Simulation summary

Formula, Symmetry, System, Method, Remark, Result, expt.
VNbHf2N4, P-1, ordered P-1 structure with 80% unlike-atom pairs, mBEEF, doubtful: it includes the strain energy of another functional's geometry, relative energy vs. Cm ordering -5.770 meV atom⁻¹, -
CuPrO3, R-3c, strained +3.38% in shear between [11-20] and [0001], DFT (PBEsol), -, mean NN distance 2.015 Å; shortest center-to-vertex distance in the Pr coordination polyhedron 2.222 Å; longest Pr–X distance (X = first-shell neighbor) 2.233 Å, -
InKSe2, I-42d, -, PET-MAD-S 1.6+D3(BJ) (machine-learned potential), -, volume 32 Å³ per atom, InKSe2 (C2/c): volume = 31.17 Å³/atom (diffraction)
Zr2Ti2Cr3N7, R3m, -, PET-OMat-S (machine-learned potential), -, C44 150.3 GPa; ν_VRH 0.234; longitudinal wave velocity of the polycrystalline aggregate 8.094 km/s; polycrystalline transverse sound velocity 4.767 km/s; Debye temperature (elastic) 730.7 K, -
C2Br3N, Cmc21, P = 3 GPa, TASK, -, theoretical band gap Eg 3.4 eV, -
C5H4N2O3S2, P-1, -, r2SCAN+D4, -, theoretical band gap Eg 2.5 eV, -
ZrPt7, Fm-3m, -1.5% uniaxial strain along [111], r2SCAN meta-GGA, -, volume 16 Å³ per atom, -
Ti2ZrHfSe8, -, "2D sheet, -0.5% in-plane uniaxial strain perpendicular to the shortest lattice vector", r2SCAN meta-GGA, -, E_vac − E_VBM 5.6 eV, -
AgOsSc2, P4/mmm, -, HSE12s, -, theoretical band gap Eg 0.0 eV, -
Ga4Se3S, Cm, strained +1.5% in shear between [010] and [100], HSE06@PBE, -, theoretical smallest valence-to-conduction band gap at the same k-point 1.891 eV, -
CuSr2O2ClBr, I4mm, -, r2SCAN meta-GGA, -, density of states within about 0.2 eV of the Fermi energy 0.121 states/eV per atom, -
GaIn3As3P, P4/mmm, -, PBEsol+D3(BJ), -, density of states within about 0.2 eV of the Fermi energy 0.553 states/eV per atom, -
Rh3Pu, Pm-3m, "(111) biaxial strain, ε = +1.2%", PET-OMat-S (machine-learned potential), without LO-TO splitting, highest phonon wavenumber at q = 0 (without LO–TO splitting) 167 cm-1, -
Mo3V5, P4/mmm, -, PET-OMAD-S (machine-learned potential), -, volume 14 Å³ per atom, -
NbHf3O8, Cmmm, uniaxial strain ∥ [001]: -1%, DFT (PBEsol), "doubtful: a missing or small moment may come from starting with too little spin, or none", density of states within about 0.4 eV of the Fermi energy 0.403 states/eV per atom, -
Sc2Nb6AsP3, Amm2, -, TM, doubtful: it includes the strain energy of another functional's geometry, E_form -0.9 eV/atom, -